formula & space group & system & theory & remark & result & lab value \\
\hline
In6WO12 & R-3 & -3.6% uniaxial strain along [0001] & SevenNet-0 (machine-learned potential) & - & volume 12.8 Å³/atom & unstrained In6WO12 (R-3): volume = 12.19 Å³/atom (diffraction) \\
MnFe2Al3 & Cmmm & - & AM05 & - & density of states within about 0.4 eV of the Fermi level 0.738 states/eV per atom; largest spin moment on one atom 2.528 μB & - \\
zinc blende HgTe & - & - & PBEsol & - & volume 34.8 Å³/atom & volume = 34.01 Å³/atom (diffraction) \\
Pb2SnS3 & P-3m1 & - & PBEsol & - & energy of formation -0.52 eV/atom & - \\
CaPd2GeAs & Fmm2 & - & rVV10 & - & density of states within about 0.4 eV of the Fermi level 0.481 states/eV per atom & - \\
PbGaAlSe4 & P4/nbm & on the lattice of PbGaAlS4 & revTPSS & - & computed band gap 1.22 eV & - \\
ScAlO3 & P2_1/m & -3% equibiaxial strain in (100) & PBEsol & - & lowest optical phonon at the zone centre (negative if imaginary) 116.7 cm⁻¹; mean electronic relative permittivity 3.577; long-wavelength refractive index (mean over directions) 1.891 & - \\
RuZn6 & Fm-3m & - & r2SCAN & - & lattice constant a 7.469 Å; density 7.864 g/cm³; mean distance to the nearest neighbour 2.641 Å & - \\
Sn4Cd2SeTe5 & P3m1 & in the Sn4Ge2SeTe5 lattice & PBEsol & - & density of states within about 0.4 eV of the Fermi level 0.237 states/eV per atom & - \\
Ti3Zn2Ga & P-3m1 & - & HSE06 & doubtful: it includes the strain energy of another functional's geometry & energy of formation -0.27 eV/atom & - \\
Mg3CdO4 & P-6m2 & - & PBEsol & - & lowest optical phonon at the zone centre (negative if imaginary) 110.3 cm⁻¹; mean electronic relative permittivity 3.657; long-wavelength refractive index (mean over directions) 1.912 & - \\
BaAs2B2O7 & R32 & - & r2SCAN & - & mean electron mass 0.90 m_e & - \\
Co2Fe3 & C2/m & +1.2% equibiaxial strain in (001) & PET-OMat-S (machine-learned potential) & - & energy relative to the unstrained cell 3.653 meV/atom; mean in-plane stress, positive in tension 4.191 GPa & - \\
BaGa2SiSe6 & P1 & - & GW (G0W0@PBEsol) & - & computed band gap 3.26 eV & BaGa2SiSe6 (trigonal, R3): band gap = 2.88 eV \\
YPt2Si2 & I4/mmm & - & LDA & - & density of states within about 0.2 eV of the Fermi level 0.604 states/eV per atom & - \\
In3BN4 & P-43m & - & PET-OMat-S (machine-learned potential) & - & energy of formation 0.01 eV/atom & - \\